{"compound": "Li2HgSiO4", "space_group": "Pnma", "method": "HSE06", "calculated energy band gap [eV]": 2.84}
{"compound": "tetragonal YBi3O6 (yttrium bismuth oxide)", "space_group": "I-42m, no. 121", "method": "r2SCAN", "bulk elastic modulus [GPa]": 63}
{"compound": "rhombohedral NiAu2F12 (nickel gold fluoride)", "space_group": "R-3, no. 148", "method": "HSE06", "calculated minimum vertical gap between the valence and conduction bands [eV]": 3.59}
{"compound": "NbZnAl2", "space_group": "P4/mmm", "method": "r2SCAN", "bulk elastic modulus [GPa]": 135}
{"compound": "triclinic BeV2O6 (beryllium vanadium oxide)", "space_group": "P-1, no. 2", "method": "r²SCAN+U", "calculated minimum vertical gap between the valence and conduction bands [eV]": 1.86}
{"compound": "orthorhombic ScMoO3 (scandium molybdenum oxide)", "space_group": "Pnma, no. 62", "method": "HSE06", "calculated minimum vertical gap between the valence and conduction bands [eV]": 2.63, "calculated fundamental gap including spin–orbit effects [eV]": 2.49}
{"compound": "orthorhombic ScTaC (scandium tantalum carbide)", "space_group": "Imma, no. 74", "system": "(011) slab", "method": "r2SCAN", "specific surface energy [J m-2]": 2.25}
{"compound": "hexagonal As1 Cd1 Lu1 Se1", "space_group": "P63mc, no. 186", "system": "neutral Se vacancy", "method": "r²SCAN+rVV10", "net magnetic moment of the vacancy supercell relative to the pristine supercell [μ_B]": 0.00}
{"compound": "cubic SrIr2 intermetallic", "space_group": "Fd-3m, no. 227", "system": "(331) slab", "method": "r2SCAN", "work function Φ [eV]": 3.03}
{"compound": "hexagonal NaNbTe2 (sodium niobium telluride)", "space_group": "P63/mmc, no. 194", "method": "r2SCAN", "formation energy per atom [eV/atom]": -0.76}
{"compound": "tetragonal CsRhPdSb2 (cesium rhodium palladium antimonide)", "space_group": "I-4m2, no. 119", "method": "r²SCAN+rVV10", "formation energy per atom [eV/atom]": -0.48}
{"compound": "rhombohedral Al1 Ca1 O6 Sr1 Ta1", "space_group": "R3, no. 146", "method": "r2SCAN", "crystallographic density Dx [g/cc]": 6.25, "ΔE vs. competing phases [meV atom⁻¹]": 17, "energy of cohesion [eV/atom]": 6.60}
{"compound": "tetragonal Cs2RbLuH6 (cesium rubidium lutetium hydride)", "space_group": "I4/m, no. 87", "method": "an estimate of Ce³⁺'s light (PBEsol ΔSCF and a learned potential's force constants)", "estimated Ce³⁺ Stokes shift [eV]": 0.41, "estimated FWHM of each of the two Ce³⁺ emission bands at 300 K [meV]": 379}
{"compound": "orthorhombic Al2 Cu1 Li1 S3 Se2 Zn1", "space_group": "C2221, no. 20", "method": "r2SCAN", "calculated energy band gap [eV]": 1.87}
{"compound": "hexagonal FeTa2N3 (iron tantalum nitride)", "space_group": "P63/mmc, no. 194", "method": "r2SCAN", "net magnetic moment μ [μB/atom]": 0.00}
{"compound": "orthorhombic TaCoB (tantalum cobalt boride)", "space_group": "Pnma, no. 62", "method": "r2SCAN", "formation energy per atom [eV/atom]": -0.57}
{"compound": "orthorhombic MoGaGe (molybdenum gallium germanide)", "space_group": "Fdd2, no. 43", "system": "slab: large", "method": "r2SCAN", "remark": "+2.98 eV on another face", "r2SCAN adsorption energy of C relative to that of O [eV]": 2.43}
{"compound": "CsZnAlF6", "space_group": "Imma", "method": "r²SCAN+rVV10", "formation energy per atom [eV/atom]": -3.39}
{"compound": "tetragonal ordered Mg0.25Cd0.25Zn0.5BeTe2", "space_group": "P-4, no. 81", "system": "start: r²SCAN, carriers: holes", "method": "G0W0@r²SCAN", "G0W0 hole effective mass along the lightest direction [mₑ]": 0.55, "G0W0 hole effective mass along the heaviest direction [mₑ]": 0.56, "assured G0W0 hole DOS effective mass [mₑ]": 0.87, "Nv*K* (holes, G_0W_0)": 2.0, "assured hole complexity factor (G0W0)": 2.0}
{"compound": "cubic YPt6O8 (yttrium platinum oxide)", "space_group": "Pm-3, no. 200", "method": "r2SCAN", "crystallographic density Dx [g/cc]": 12.17, "energy of cohesion [eV/atom]": 5.15, "electronic DOS g(EF) [per eV per atom]": 0.23}
{"compound": "orthorhombic N1 Nd3 S3", "space_group": "Pnma, no. 62", "system": "(100) slab", "method": "the study of adsorption in HSE06 (starting from r²SCAN's structures)", "adsorption energy E_ads of CO calculated with the HSE06 hybrid functional [eV]": -0.29}
{"compound": "hexagonal LiPt intermetallic", "space_group": "P-6m2, no. 187", "lab value": "volume = 13.62 Å³/atom (diffraction)", "method": "r2SCAN", "V/N [Å3/atom]": 13.6}
{"compound": "monoclinic Sb2 Se2 Te1", "space_group": "P21/c, no. 14", "method": "HSE06", "calculated minimum vertical gap between the valence and conduction bands [eV]": 1.33, "calculated fundamental gap including spin–orbit effects [eV]": 1.15}
{"compound": "tetragonal Fe9Ga intermetallic", "space_group": "P4/m, no. 83", "system": "(100) slab", "method": "RPBE", "ΔE_N (RPBE) [eV]": -0.92}